Relaxed structures from a DFT study of Cr on Ga's site in Ga2O3 (C2/m)

They can include metastable forms and reference structures, such as a clean host or a free molecule. Learned potentials proposed many of the starting structures, and made any amorphous part.

A periodic cell (CrGa31O48, charge -1, net moment 4 μB), relaxed in DD-RSH-CAM:
80
Lattice="7.5168 1.5199 -5.6385 -6.1282 7.5993 -0.0024 4.7396 7.5993 5.6432" pbc="T T T"
O 3.409 6.044 -5.266
Ga 5.327 3.025 -4.603
Ga 5.315 6.059 -4.585
O 7.243 3.035 -4.268
O 1.106 7.595 -4.272
Ga 8.218 4.557 -3.964
Ga 2.081 6.074 -3.97
Ga 2.095 9.113 -3.985
O 5.022 1.51 -3.449
O 5.015 4.513 -3.435
O 4.913 7.415 -3.358
O 2.475 3.057 -2.212
O 2.457 6.079 -2.183
O 8.636 7.59 -2.173
O 2.488 9.113 -2.192
O 2.493 12.164 -2.183
Ga 5.437 4.562 -1.656
Ga -0.713 6.064 -1.66
Ga -0.707 9.143 -1.664
Ga 5.423 10.661 -1.658
Ga 5.419 7.572 -1.648
O 0.278 4.554 -1.367
O 6.385 9.116 -1.367
O 0.298 10.646 -1.367
O 6.42 6.068 -1.313
O 0.244 7.603 -1.346
O 6.415 12.166 -1.325
Ga 2.203 1.53 -1.037
Ga 2.181 4.557 -1.03
Ga 8.322 6.075 -1.021
Ga 2.169 7.598 -1.029
Ga 8.306 9.119 -1.036
Ga 2.196 10.641 -1.036
O 4.079 4.601 -0.376
O -2.069 5.916 -0.432
O 4.068 7.61 -0.351
O 10.212 9.11 -0.372
O -2.067 9.285 -0.441
O 4.078 10.639 -0.353
O 4.088 13.675 -0.374
O -4.127 7.598 0.327
O 2.019 3.071 0.366
O 2.035 6.086 0.378
O 8.17 7.602 0.385
O 2.04 9.13 0.375
O 8.161 10.618 0.382
O 2.045 12.164 0.39
Ga 3.927 6.097 1.037
Cr -2.201 7.598 1.047
Ga 3.925 9.124 1.046
Ga -2.205 10.66 1.04
Ga 3.928 12.156 1.046
Ga 3.938 15.194 1.038
O -0.278 4.554 1.384
O 5.842 6.093 1.375
O -0.235 7.6 1.428
O 5.837 9.117 1.367
O -0.28 10.643 1.362
O 5.831 12.159 1.372
Ga 0.698 6.074 1.682
Ga 6.824 7.605 1.675
Ga 0.697 9.126 1.678
Ga 6.808 10.641 1.661
Ga 0.68 12.164 1.661
O 3.623 4.601 2.198
O 3.611 7.611 2.209
O 3.613 10.64 2.213
O 3.626 13.68 2.195
O -2.602 9.3 2.27
O 1.09 12.144 3.434
O 1.137 15.199 3.442
O 1.115 9.126 3.462
Ga 4.051 7.598 3.985
Ga 4.042 10.636 3.993
Ga -2.076 12.156 3.971
O 5.023 9.118 4.272
O -1.105 13.678 4.273
Ga 0.801 10.644 4.618
Ga 0.814 13.669 4.607
O 2.692 10.598 5.278

A periodic cell (CrGa31O48, charge +3), relaxed in DD-RSH-CAM with forces of up to 0.11 eV/Å left:
80
Lattice="7.5168 1.5199 -5.6385 -6.1282 7.5993 -0.0024 4.7396 7.5993 5.6432" pbc="T T T"
O 3.487 6.105 -5.281
Ga 5.362 6.001 -4.67
Ga 5.306 3.017 -4.61
O 1.167 7.593 -4.39
O 7.231 3.048 -4.293
Ga 8.202 4.575 -3.979
Ga 2.181 5.969 -4
Ga 2.136 9.209 -3.962
O 4.99 4.556 -3.47
O 5.075 7.69 -3.499
O 5.042 1.486 -3.449
O 2.537 3.04 -2.189
O 2.517 6.113 -2.23
O 8.611 7.601 -2.216
O 2.536 9.133 -2.209
O 2.513 12.142 -2.208
Ga 5.43 4.558 -1.698
Ga -0.645 6.082 -1.68
Ga -0.692 9.11 -1.662
Ga 5.433 7.611 -1.623
O 0.301 4.556 -1.361
O 6.389 6.085 -1.413
O 0.317 7.607 -1.408
O 6.421 9.117 -1.378
O 0.257 10.637 -1.359
Ga 5.487 10.648 -1.415
O 6.415 12.181 -1.374
Ga 2.197 1.535 -1.056
Ga 2.194 4.584 -1.07
Ga 8.295 6.068 -1.059
Ga 8.326 9.112 -1.054
Ga 2.207 7.617 -1.027
Ga 2.162 10.655 -1.021
O 4.073 4.578 -0.404
O -2.015 6.108 -0.363
O 4.075 7.616 -0.369
O 10.188 9.101 -0.359
O 4.047 13.686 -0.369
O -2.027 9.054 -0.316
O 4.047 10.645 -0.325
O 2.082 2.994 0.409
O 2.04 6.089 0.356
O -3.989 7.604 0.446
O 8.103 7.592 0.362
O 2.026 9.114 0.368
O 8.162 10.638 0.358
O 2.011 12.157 0.371
Ga -2.175 10.759 0.925
Cr -2.156 7.488 0.99
Ga 3.784 15.19 0.995
Ga 3.918 6.112 1.051
Ga 3.907 9.127 1.089
Ga 3.903 12.164 1.065
O -0.288 4.569 1.347
O -0.344 7.603 1.312
O 5.853 12.137 1.346
O 5.811 6.072 1.384
O 5.825 9.126 1.365
O -0.339 10.617 1.384
Ga 0.709 6.072 1.647
Ga 0.693 9.13 1.645
Ga 0.659 12.152 1.648
Ga 6.77 7.595 1.675
Ga 6.833 10.615 1.676
O 3.622 4.576 2.2
O 3.62 7.597 2.233
O 3.599 10.651 2.219
O 3.662 13.703 2.192
O -2.422 9.006 2.263
O 1.1 9.101 3.416
O 1.097 12.157 3.43
O 1.08 15.185 3.466
Ga 4.037 7.606 4.01
Ga 4.072 10.629 3.977
Ga -2.12 12.167 3.984
O 5.038 9.108 4.305
O -1.151 13.678 4.501
Ga 0.829 10.617 4.562
Ga 0.809 13.648 4.569
O 2.701 10.628 5.245

A periodic cell (CrGa31O48, charge -1, net moment 4 μB), relaxed in DD-RSH-CAM with forces of up to 0.14 eV/Å left:
80
Lattice="7.5168 1.5199 -5.6385 -6.1282 7.5993 -0.0024 4.7396 7.5993 5.6432" pbc="T T T"
O 3.431 6.079 -5.273
Ga 5.323 3.039 -4.603
Ga 5.323 6.077 -4.6
O 7.233 3.039 -4.27
O 1.106 7.599 -4.272
Ga 8.214 4.559 -3.978
Ga 2.085 6.078 -3.979
Ga 2.086 9.119 -3.976
O 5.006 1.519 -3.442
O 5.009 4.559 -3.441
O 5.016 7.602 -3.444
O 2.509 3.04 -2.2
O 2.509 6.078 -2.198
O 8.64 7.598 -2.194
O 2.507 9.119 -2.195
O 2.509 12.158 -2.199
Ga 5.43 4.56 -1.659
Ga -0.693 6.076 -1.666
Ga 5.432 7.602 -1.665
Ga -0.693 9.119 -1.666
Ga 5.431 10.633 -1.665
O 0.284 4.557 -1.369
O 6.411 6.08 -1.371
O 0.284 7.598 -1.367
O 6.414 9.118 -1.358
O 0.283 10.639 -1.369
O 6.411 12.155 -1.371
Ga 2.189 1.523 -1.043
Ga 2.195 4.558 -1.038
Ga 8.322 6.079 -1.035
Ga 2.195 7.598 -1.036
Ga 8.323 9.117 -1.034
Ga 2.194 10.639 -1.037
O 4.085 4.557 -0.367
O -2.042 6.072 -0.376
O 4.086 7.597 -0.37
O -2.042 9.122 -0.377
O 10.214 9.118 -0.364
O 4.085 10.636 -0.37
O 4.086 13.677 -0.366
O 2.044 3.037 0.369
O 2.042 6.078 0.369
O -4.096 7.598 0.365
O 8.171 7.596 0.372
O 2.042 9.117 0.369
O 8.172 10.639 0.37
O 2.042 12.157 0.367
Ga 3.935 6.076 1.039
Cr -2.194 7.598 0.98
Ga 3.935 9.117 1.038
Ga -2.194 10.637 1.039
Ga 3.935 12.158 1.036
Ga 3.934 15.199 1.038
O -0.285 4.556 1.367
O 5.845 6.076 1.37
O -0.271 7.597 1.381
O 5.845 9.117 1.374
O -0.284 10.639 1.367
O 5.845 12.159 1.37
Ga 0.698 6.074 1.664
Ga 6.824 7.597 1.663
Ga 0.697 9.12 1.664
Ga 6.825 10.638 1.661
Ga 0.698 12.157 1.66
O 3.62 4.556 2.2
O 3.621 7.596 2.197
O -2.501 9.112 2.195
O 3.622 10.638 2.197
O 3.621 13.678 2.198
O 1.124 9.117 3.444
O 1.12 12.155 3.442
O 1.117 15.197 3.445
Ga 4.039 7.597 3.979
Ga 4.041 10.637 3.979
Ga -2.086 12.155 3.979
O 5.021 9.116 4.275
O -1.107 13.676 4.272
Ga 0.805 10.635 4.603
Ga 0.801 13.672 4.598
O 2.698 10.639 5.274
